First-principles data

[GGA-PBE] ZrHf₃CN₃ (Pmm2), under biaxial strain of -1% in the (001) plane: DOS within ~0.2 eV of EF = 0.281 states/eV per atom, strain energy = 4.009 meV/atom, average in-plane stress (σxx + σyy)/2 (tensile > 0) = -5.564 GPa
[r²SCAN] CsFe2SiAs (I4mm): DOS within ~0.2 eV of EF = 0.421 states/eV per atom, DOS spin polarization near EF = -48.16 %, max. atomic spin moment ms = 1.697 μ_B
[r²SCAN] Sn₂Cu₂AgPd₃ (Pm), under biaxial strain of +1.6% in the (001) plane: DOS within ~0.2 eV of EF = 0.358 states/eV per atom, strain energy = 3.699 meV/atom, average in-plane stress (σxx + σyy)/2 (tensile > 0) = 2.360 GPa
[rSCAN] Ni₆PtFe (P4/mmm), under biaxial strain of +1% in the (110) plane: DOS within ~0.2 eV of EF = 1.021 states/eV per atom, DOS spin polarization near EF = -68.28 %, max. atomic spin moment ms = 3.106 μ_B
[GGA-PBEsol] SiGe (P6₃/mmc): DOS within ~0.2 eV of EF = 0.367 states/eV per atom, average vF = 11.03 10⁵ m/s, GH = 28.95 GPa, polycrystalline Young's modulus (Hill) = 77.65 GPa, energy per atom referenced to the P3m1 structure = 249.0 meV/atom, Poisson's ratio (Voigt–Reuss–Hill average) = 0.341
[GGA-PBEsol] In₂CdGeO₆ (P6̄m2), in the CuIn₂GeO₆ lattice: DOS within ~0.2 eV of EF = 0.081 states/eV per atom
[GGA-PBEsol] Al₂CoLa (Cmmm), +3% (001) biaxial strain, out-of-plane dimension fixed: DOS within ~0.2 eV of EF = 1.010 states/eV per atom, strain energy = 21.90 meV/atom, average in-plane stress (σxx + σyy)/2 (tensile > 0) = 5.356 GPa
[rev-vdW-DF2] ZrMoS4 (P-6m2) (remark: doubtful): DOS within ~0.2 eV of EF = 0.155 states/eV per atom
[LDA (VWN)] Cr₂TiMoN₄ (P2/m), in the HfTiCr₂N₄ lattice: DOS within ~0.2 eV of EF = 0.564 states/eV per atom, DOS spin polarization near EF = 9.17 %, max. atomic spin moment ms = 2.067 μ_B
[PW91] SnMn₃ (P6₃/mmc), ferromagnetic order: DOS within ~0.2 eV of EF = 0.852 states/eV per atom, DOS spin polarization near EF = 2.00 %, max. atomic spin moment ms = 1.687 μ_B [experiment: SnMn3 (P63/mmc): ordered moment = 2.54 μB (single crystal, for Mn, single-crystal neutron diffraction at 300 K)]
[r²SCAN] Si₃C₂Sn (P3m1), under biaxial strain of -1.2% in the (0001) plane: DOS within ~0.2 eV of EF = 0.078 states/eV per atom, strain energy = 3.379 meV/atom, average in-plane stress (σxx + σyy)/2 (tensile > 0) = -2.830 GPa
[DFT-LDA] V₃Sb₂Se₃ (P6̄2m), under uniaxial strain of +2.4% in the [0001] direction, other dimensions fixed: DOS within ~0.2 eV of EF = 0.824 states/eV per atom, DOS spin polarization near EF = 56.58 %, max. atomic spin moment ms = 1.467 μ_B
[GGA-PBE] GeSi₂C₂Sn (Imm2): DOS within ~0.2 eV of EF = 0.278 states/eV per atom
[WC] NbTa₂Si₆ (C222), +2% (001) biaxial strain, out-of-plane dimension fixed (remark: doubtful: the average over energy may be far from the value at the Fermi level itself, and can even change the other way): DOS within ~0.2 eV of EF = 0.363 states/eV per atom
[LDA (VWN)] Co2FeAl (Fm-3m) (remark: doubtful): DOS within ~0.2 eV of EF = 0.332 states/eV per atom, DOS spin polarization near EF = 37.88 %
[r²SCAN] AuAg2In3 (Amm2): DOS within ~0.2 eV of EF = 0.277 states/eV per atom